Simulation summary

LaCo2B2 (I4/mmm), +0.8% biaxial strain in the (001) plane; r2SCAN; a-axis length 3.612 Å; lattice parameter c 10.19 Å; density 6.955 g/cm³; ⟨dNN⟩ 2.204 Å; minimum first-shell distance around La 3.082 Å; longest La bond length in the first coordination shell 3.612 Å; vs expt.: unstrained LaCo2B2 (I4/mmm): a = 3.619 Å (298 K)
Cd3In2SiO8 (Cm), +1% biaxial strain in the (100) plane; PBE; a-axis length 18.00 Å; b-axis length 3.385 Å; lattice parameter c 6.434 Å; density 6.170 g/cm³; ⟨dNN⟩ 2.022 Å; minimum first-shell distance around In 2.154 Å
InGa3Al2P6 (Cm), +2.4% biaxial strain in the (100) plane; PBE; a-axis length 20.37 Å; b-axis length 4.039 Å; lattice parameter c 6.996 Å; density 3.463 g/cm³; ⟨dNN⟩ 2.406 Å; minimum first-shell distance around Al 2.378 Å
calcite-type MnCO3, +0.5% uniaxial strain along [11-20]; PBEsol; a-axis length 4.746 Å; lattice parameter c 15.37 Å; density 3.808 g/cm³; ⟨dNN⟩ 1.467 Å; minimum first-shell distance around Mn 2.163 Å; longest Mn bond length in the first coordination shell 2.172 Å; vs expt.: unstrained MnCO3 (rhodochrosite, R-3c): a = 4.777, c = 15.66 Å (synthetic), density 3.7 g/cm³ (at STP)
FeTe (Cmme), -1.2% biaxial strain in the (001) plane; rev-vdW-DF2; a-axis length 5.123 Å; b-axis length 5.299 Å; lattice parameter c 6.337 Å; density 7.082 g/cm³; ⟨dNN⟩ 2.530 Å; minimum first-shell distance around Te 2.530 Å; vs expt.: unstrained FeTe (tetragonal, P4/nmm): density 6.8 g/cm³ (298 K)
HfTi3N2 (Pmn21), -1.2% biaxial strain in the (001) plane; r2SCAN; a-axis length 3.047 Å; b-axis length 9.953 Å; lattice parameter c 5.109 Å; density 7.504 g/cm³; ⟨dNN⟩ 2.094 Å; minimum first-shell distance around Ti 2.074 Å
BaSrHfTiO6 (P4/nmm), -1.5% biaxial strain in the (001) plane; PBEsol; a-axis length 5.644 Å; lattice parameter c 8.104 Å; density 7.040 g/cm³; ⟨dNN⟩ 2.139 Å; minimum first-shell distance around Ba 2.806 Å; longest Ba bond length in the first coordination shell 2.882 Å
Be3CoFe8O16 (P-4m2); PBE+U; a-axis length 5.815 Å; lattice parameter c 8.237 Å
Ti3VO6 (Pm); PBEsol; a-axis length 4.862 Å; b-axis length 2.903 Å; lattice parameter c 7.629 Å; density 4.628 g/cm³; ⟨dNN⟩ 1.973 Å; interaxial angle β in the conventional cell 104.6 degrees
2H-WTe2 (P63/mmc), +0.75% biaxial strain in the (0001) plane; rev-vdW-DF2; a-axis length 3.562 Å; lattice parameter c 14.06 Å; density 9.437 g/cm³; ⟨dNN⟩ 2.741 Å; minimum first-shell distance around Te 2.741 Å; longest Te bond length in the first coordination shell 2.741 Å; vs expt.: unstrained WTe2 (orthorhombic, Pmn21): density 9.44 g/cm³
Ag2Ni3VO8 (Cc); PBE+U; a-axis length 6.340 Å; b-axis length 10.56 Å; lattice parameter c 9.298 Å; interaxial angle β in the conventional cell 90.30 degrees
IrCo2NiAl4 (P4/mmm); PBEsol; a-axis length 2.899 Å; lattice parameter c 11.39 Å; density 8.267 g/cm³; ⟨dNN⟩ 2.479 Å
YSc4InN6 (Amm2), +2.4% biaxial strain in the (001) plane; r2SCAN; a-axis length 4.727 Å; b-axis length 11.60 Å; lattice parameter c 6.381 Å; density 4.439 g/cm³; ⟨dNN⟩ 2.146 Å; minimum first-shell distance around In 2.221 Å
Sc5InN6 (Cmmm); PBEsol; a-axis length 4.497 Å; b-axis length 13.51 Å; lattice parameter c 4.496 Å; density 5.151 g/cm³; ⟨dNN⟩ 2.218 Å; minimum first-shell distance around Sc 2.168 Å
Ta2W2Se5Te3 (P3m1), -1.5% biaxial strain in the (0001) plane; PBE+D3(BJ); a-axis length 3.356 Å; lattice parameter c 26.54 Å; density 9.666 g/cm³; ⟨dNN⟩ 2.631 Å; minimum first-shell distance around Se 2.539 Å; longest Se bond length in the first coordination shell 2.580 Å
LaSc (P4/mmm), +1% biaxial strain in the (001) plane; PBEsol; a-axis length 3.654 Å; lattice parameter c 4.316 Å; density 5.297 g/cm³; ⟨dNN⟩ 3.367 Å; minimum first-shell distance around La 3.367 Å; longest La bond length in the first coordination shell 3.654 Å
GdVO4 (I41/amd); PBE+U; a-axis length 7.310 Å; lattice parameter c 6.421 Å; vs expt.: a = 7.223, c = 6.374 Å (293 K, diffraction)
Mg3Ir (P63/mmc), +3% biaxial strain in the (0001) plane; PBEsol; a-axis length 4.677 Å; lattice parameter c 8.110 Å; density 5.733 g/cm³; ⟨dNN⟩ 2.665 Å; minimum first-shell distance around Mg 2.653 Å; longest Mg bond length in the first coordination shell 3.042 Å; vs expt.: unstrained Mg3Ir (P63/mmc): a = 4.549, c = 8.229 Å (diffraction)
GeSi2O6 (C2), +1.2% uniaxial strain along [001]; PBEsol; a-axis length 8.628 Å; b-axis length 4.917 Å; lattice parameter c 5.571 Å; density 3.159 g/cm³; ⟨dNN⟩ 1.639 Å; minimum first-shell distance around Si 1.623 Å
CoAgSi2 (Pmn21), at 6 GPa; PBEsol; a-axis length 3.087 Å; b-axis length 5.657 Å; lattice parameter c 6.053 Å; density 7.005 g/cm³; ⟨dNN⟩ 2.319 Å; minimum first-shell distance around Ag 2.383 Å
NiZnTi2O6 (R3), -1% uniaxial strain along [1-100]; PBEsol; a-axis length 5.003 Å; lattice parameter c 13.73 Å; density 5.247 g/cm³; ⟨dNN⟩ 1.899 Å; minimum first-shell distance around Zn 2.003 Å; longest Zn bond length in the first coordination shell 2.224 Å
Mo2CoNiP2 (P-62m), +1% biaxial strain in the (0001) plane; PBE; a-axis length 5.866 Å; lattice parameter c 7.491 Å; density 8.289 g/cm³; ⟨dNN⟩ 2.301 Å; minimum first-shell distance around P 2.211 Å; longest P bond length in the first coordination shell 2.424 Å
NbWTe4 (P-6m2), -1% biaxial strain in the (0001) plane; rev-vdW-DF2; a-axis length 3.578 Å; lattice parameter c 14.03 Å; density 8.405 g/cm³; ⟨dNN⟩ 2.771 Å; minimum first-shell distance around W 2.748 Å; longest W bond length in the first coordination shell 2.748 Å
HFeO2 (Pmn21); LDA; a-axis length 2.750 Å; b-axis length 4.159 Å; lattice parameter c 4.646 Å; density 5.553 g/cm³; ⟨dNN⟩ 1.355 Å; minimum first-shell distance around Fe 1.884 Å; vs expt.: HFeO2 (goethite, Pnma): density 4.37 g/cm³ (from specific gravity)